First-principles data

MgO (Fm-3m), -0.8% equibiaxial strain in (111)
functional: PBE
lattice parameter a: 4.228 Å
ρ: 3.542 g/cc
average nearest-neighbor distance: 2.114 Å
minimum first-shell coordination distance d_min of Mg: 2.114 Å
longest Mg bond length in the first coordination shell: 2.114 Å
strain perpendicular to the (111) plane: 0.265 %
observed: unstrained MgO (periclase, Fm-3m): density = 3.6 g/cm³ (specific gravity); unstrained MgO (rock-salt, Fm-3m): a = 4.21 Å (298 K)

B2 HfRu (Pm-3m)
functional: PBEsol
lattice parameter a: 3.210 Å
ρ: 14.04 g/cc
average nearest-neighbor distance: 2.780 Å
minimum first-shell coordination distance d_min of Ru: 2.780 Å
longest Ru bond length in the first coordination shell: 2.780 Å
observed: a = 3.225 Å (diffraction)

GaAl₂BN₄ (P3m1)
functional: PBE
lattice parameter a: 3.032 Å
lattice parameter c: 9.838 Å
ρ: 4.040 g/cc
average nearest-neighbor distance: 1.782 Å

Cu2ZnSnO4 (P-3m1), +1.5% biaxial strain in the (0001) plane
functional: PBEsol
lattice parameter a: 3.296 Å
lattice parameter c: 11.32 Å
ρ: 5.849 g/cc
average nearest-neighbor distance: 1.886 Å
minimum first-shell coordination distance d_min of O: 1.759 Å
longest O bond length in the first coordination shell: 1.869 Å

LaBiAl₂O₆ (R32), -0.75% equibiaxial strain in (0001)
functional: PBE
lattice parameter a: 5.372 Å
lattice parameter c: 13.19 Å
ρ: 7.523 g/cc
average nearest-neighbor distance: 2.019 Å
minimum first-shell coordination distance d_min of Al: 1.913 Å
longest Al bond length in the first coordination shell: 1.924 Å

V₅CN₄ (R-3m)
functional: r2SCAN
lattice parameter a: 2.907 Å
lattice parameter c: 35.61 Å
ρ: 6.171 g/cc
average nearest-neighbor distance: 2.040 Å
minimum first-shell coordination distance d_min of N: 2.041 Å
longest N bond length in the first coordination shell: 2.109 Å

In₂Al₅As₅Sb₂ (R3m), +2% equibiaxial strain in (0001)
functional: PBE
lattice parameter a: 4.332 Å
lattice parameter c: 72.01 Å
ρ: 4.184 g/cc
average nearest-neighbor distance: 2.536 Å
minimum first-shell coordination distance d_min of Sb: 2.670 Å
longest Sb bond length in the first coordination shell: 2.854 Å

ordered Al₀.₅Ga₀.₅N (P3m1)
functional: r2SCAN
lattice parameter a: 3.143 Å
lattice parameter c: 5.093 Å
ρ: 4.752 g/cc
average nearest-neighbor distance: 1.906 Å
minimum first-shell coordination distance d_min of Ga: 1.932 Å
longest Ga bond length in the first coordination shell: 1.962 Å

ordered Mg₀.₈Cd₀.₂O (Immm), at a pressure of 2 GPa
functional: PBEsol
lattice parameter a: 3.027 Å
b-axis length: 4.341 Å
lattice parameter c: 15.32 Å
ρ: 4.777 g/cc
average nearest-neighbor distance: 2.094 Å
minimum first-shell coordination distance d_min of Mg: 2.051 Å

AuBr, atomically thin sheet
functional: PBE
lattice parameter a: 6.030 Å
height difference Δz between the highest and lowest atoms: 3.997 Å

NiO₈Cl₂, atomically thin sheet
functional: PBEsol
lattice parameter a: 4.712 Å
average nearest-neighbor distance: 1.504 Å
height difference Δz between the highest and lowest atoms: 6.300 Å

NbW₃Si₈ (Cmmm)
functional: PBEsol
lattice parameter a: 4.549 Å
b-axis length: 7.903 Å
lattice parameter c: 9.089 Å
ρ: 8.833 g/cc
average nearest-neighbor distance: 2.616 Å
minimum first-shell coordination distance d_min of Si: 2.604 Å